Simulation summary

| formula | symmetry | case | theory | remark | result | lab value |
|---|---|---|---|---|---|---|
| NiSi2P3 | Imm2, No. 44 | +2% axial strain in the [100] direction | AM05 | - | calculated band gap Eg 0.00 eV | - |
| ZnAu2Al | Cm, No. 8 | - | PET-OMAD-S (machine-learned potential) | - | V/N 15.8 Å³/atom | - |
| Zn3InGaO6 | R3m | - | GAM | - | V/N 12.6 Å³/atom | - |
| ordered TaW0.5Mo0.5 | F-43m, No. 216 | - | DFT-PBEsol | - | average DOS within approximately ±0.2 eV of the Fermi level 0.693 states/eV per atom; Fermi velocity averaged over the Fermi surface 6.898 10⁵ m/s; modulus of rigidity (Hill average) 81.49 GPa; Hill-averaged Young's modulus 221.0 GPa; elastic constant C11 392.9 GPa; elastic constant C12 187.0 GPa | - |
| AgHgPTe4 | Pc, No. 7 | - | DFT-PBEsol | - | E_form 0.02 eV/atom | - |
| Ba2H3Br | P-3m1, No. 164 | - | BLYP | - | V/N 23.4 Å³/atom | volume 21.56 Å³/atom (diffraction) |
| Ta5Mn | P4/mmm, No. 123 | - | r2SCAN+rVV10 | - | V/N 16.6 Å³/atom | - |
| NaLaLi2Cl6 | R3, No. 146 | - | PET-OMAD-S (machine-learned potential) | - | V/N 23.1 Å³/atom | - |
| AgCu2Sn2 | P-6m2, No. 187 | - | PET-MAD-S 1.6 (machine-learned potential) | - | V/N 19.4 Å³/atom | - |
| LiZrRhPb | F-43m | - | MS2 | - | E_form -0.60 eV/atom | - |
| MgIr2Sn2 | P-3m1, No. 164 | - | DFT-HSE06 | - | bulk modulus B 144 GPa | - |
| L10 NiPt | - | - | DFT-HSE06 | - | calculated band gap Eg 0.00 eV | Pt0.5Ni0.5 (alloy, disordered fcc, Fm-3m): band gap 0 eV (a metal, no gap) |
| Sb2AlNAs2 | P3m1, No. 156 | - | DFT-PBEsol | - | lowest optical phonon frequency at Γ (imaginary shown as negative) 18.23 cm-1 | - |
| NiSnO3 | R-3, No. 148 | - | PBEsol+SOC | - | magnetic moment per atom 0.40 Bohr magnetons per atom | - |
| CsLiHgSe2 | I-4m2, No. 119 | - | PET-OMat-S+D3(BJ) (machine-learned potential) | - | elastic constant C44 13.28 GPa; Hill-averaged Poisson ratio 0.269; polycrystalline longitudinal elastic wave velocity vl 2.665 km s⁻¹; vt (polycrystal) 1.498 km s⁻¹; Debye characteristic temperature from elastic data 163.7 K | - |
| Al3As2Sb | I-4m2 | at 2 GPa | DFT-HSE06 | - | calculated band gap Eg 1.75 eV | - |
| InB2AlP4 | Pm, No. 6 | - | DFT-r2SCAN | - | V/N 17.1 Å³/atom | - |
| Pd5Pt | Cmmm, No. 65 | - | DFT-PBEsol | - | bulk modulus B 219 GPa | - |
| ordered Sr1.75Ca0.25N | R3m, No. 160 | - | DFT-HSE06 | without LO-TO splitting | highest-frequency Γ mode without LO–TO splitting 424 cm-1 | - |
| Cu2GaAlSeS3 | P1, No. 1 | - | DFT-HSE06 | - | calculated lowest direct bandgap 2.380 eV; harmonic mean of the directional hole effective masses 0.549 m_e | - |
| Cu2HgSnS4 | I-42m, No. 121 | uniaxial ε_[100] = -2.4%, ε⊥ = 0 | DFT-PBEsol | without LO-TO splitting | highest-frequency Γ mode without LO–TO splitting 349 cm-1 | - |
| WSnS2Te2 | C2 | - | DFT-r2SCAN | - | lowest optical phonon frequency at Γ (imaginary shown as negative) 24.08 cm-1 | - |
| rutile-type IrO2 | - | - | optB88-vdW | - | V/N 11.0 Å³/atom | volume 10.68 Å³/atom (diffraction) |
| La2MnFeO6 | R-3, No. 148 | - | HISS | - | calculated band gap Eg 2.43 eV | - |